- CdMgSe<sub>2</sub> (P4/mmm): r²SCAN V/N 21.9 Å³/atom
- AgGaMg<sub>2</sub>SeTe<sub>3</sub> (Cc): CAM-B3LYP (remark: doubtful: it includes the strain energy of another functional's geometry) energy relative to the Cm ordering with 67% unlike pairs 24.21 meV/atom
- AgMo<sub>2</sub>O<sub>8</sub>Sc (P-3m1): HSE06+BSE E<sub>B</sub> of the lowest-lying direct exciton 1.483 eV, lowest bright exciton energy 3.850 eV, BSE refractive index at 589 nm 2.066
- BiHf<sub>5</sub>N<sub>4</sub> (C2/m), using the ScHf<sub>5</sub>N<sub>4</sub> cell parameters: TM near-Fermi-level density of states (DOS, window half-width ≈ 0.2 eV) 0.518 states/eV per atom
- In4AlP4As (R3m): r²SCAN length of lattice vector a 4.139 angstrom, unit-cell edge length c 50.81 angstrom, mass density 4.527 g/cc, average nearest-neighbor distance 2.505 angstrom
- CsCuF<sub>6</sub> (R-3): PBEsol (remark: without LO-TO splitting) highest-frequency Γ mode without LO–TO splitting 631 1/cm
- Ag<sub>2</sub>Li<sub>7</sub>Mg<sub>5</sub>Ni<sub>4</sub> (Cm): HSE06 near-Fermi-level density of states (DOS, window half-width ≈ 0.4 eV) 0.316 states/eV per atom
- GePdPt (P6<sub>3</sub>mc), (0001)-plane biaxial strain: -1.2%: r²SCAN out-of-plane strain ε<sub>⊥</sub> for the (0001) orientation 2.037 %
- Co<sub>4</sub>Ga<sub>3</sub>Ti (Pmmm): r²SCAN mass density 8.662 g/cc, average nearest-neighbor distance 2.484 angstrom, length of lattice vector a 3.039 angstrom, lattice parameter b 3.951 angstrom, unit-cell edge length c 7.868 angstrom, mean distance d<sub>avg</sub> of the 8 nearest atoms from the Ti site 2.487 angstrom
- Mo2Ir3Co3 (Pm), +1.5% uniaxial strain along [100]: r²SCAN near-Fermi-level density of states (DOS, window half-width ≈ 0.2 eV) 0.465 states/eV per atom, spin polarisation in the vicinity of the Fermi level 15.60 %, largest local magnetic moment (spin contribution) 1.451 Bohr magnetons, energy difference ΔE with respect to the unstrained lattice 3.206 meV/atom, axial stress under uniaxial loading (tensile positive) 5.303 GPa
- AsTe (Fm-3m), +0.5% uniaxial deformation along [001]: r2SCAN+D3(BJ) near-Fermi-level density of states (DOS, window half-width ≈ 0.2 eV) 0.470 states/eV per atom, ⟨v<sub>F</sub>⟩ 16.07 10⁵ m/s, energy difference ΔE with respect to the unstrained lattice 0.220 meV/atom, axial stress under uniaxial loading (tensile positive) 0.676 GPa
- NiO<sub>4</sub>Sr<sub>2</sub> (Fd-3m): MS1 calculated band gap E<sub>g</sub> 0.00 eV
- GaO<sub>3</sub>Sc (R3m): SCAN V/N 11.6 Å³/atom
- Bi<sub>4</sub>Se<sub>7</sub>Si (P-3m1), (0001)-plane biaxial strain: -3%: r2SCAN+rVV10 V/N 26.7 Å³/atom
- AuSbSn (P4<sub>2</sub>22): PET-MAD-S 1.6 (machine-learned potential) frequency of the highest optical mode at Γ in the computed cell 137.4 1/cm, ΔE vs. F-43m order 13.03 meV/atom
- hcp Ar (P63/mmc), at 1 GPa: HSE06+BSE E<sub>B</sub> of the lowest-lying direct exciton 2.015 eV, lowest bright exciton energy 8.418 eV, BSE refractive index at 589 nm 1.459; vs expt.: Ar (solid, Fm-3m) at ambient pressure: exciton binding energy = 2.1 eV (single crystal, n=1 Frenkel exciton), refractive index = 1.29 (at 488 nm, 60 K)
- Au<sub>4</sub>MnSe<sub>4</sub> (I-42m), using the Au<sub>4</sub>MnTe<sub>4</sub> cell parameters: PBEsol magnetic moment 0.36 μB per atom
- 1T-MoSe<sub>2</sub>: RPA@r2SCAN (remark: doubtful: it includes the strain energy of another functional's geometry) formation enthalpy -0.49 eV per atom; vs expt.: MoSe2 (P63/mmc): formation enthalpy = -234.2 kJ/mol (powder, 298.15 K, fluorine-combustion calorimetry)
- AlNb<sub>2</sub> (I4/mmm): PET-OMAD-S (machine-learned potential) Voigt–Reuss–Hill shear modulus 45.32 GPa, aggregate Young's modulus Y (VRH) 122.4 GPa, elastic stiffness c11 185.1 GPa, elastic stiffness c12 147.4 GPa, elastic stiffness c13 91.81 GPa, elastic stiffness c33 196.6 GPa
- Al<sub>2</sub>S<sub>11</sub>Si<sub>4</sub> (P-1): HSE06+D3 calculated band gap E<sub>g</sub> 2.86 eV
- GeMg<sub>2</sub>O<sub>6</sub>Zr (R3): rigid-ion Morse (force field) (remark: without LO-TO splitting) highest-frequency Γ mode without LO–TO splitting 884 1/cm
- GeSe (P6<sub>3</sub>/mmc), under 2 GPa pressure: r2SCAN+rVV10 mass density 5.811 g/cc, average nearest-neighbor distance 2.795 angstrom, shortest Ge–X distance (X any atom) 2.795 angstrom; vs expt.: GeSe (Pnma) at ambient pressure: density = 5.6 g/cm³
- AsCu<sub>2</sub>PZr<sub>8</sub> (P4/m), under 20 GPa pressure: PBEsol near-Fermi-level density of states (DOS, window half-width ≈ 0.4 eV) 0.784 states/eV per atom
- MgHg7S4Se4 (P3m1): PET-OMat-S (machine-learned potential) (remark: without LO-TO splitting) highest-frequency Γ mode without LO–TO splitting 280 1/cm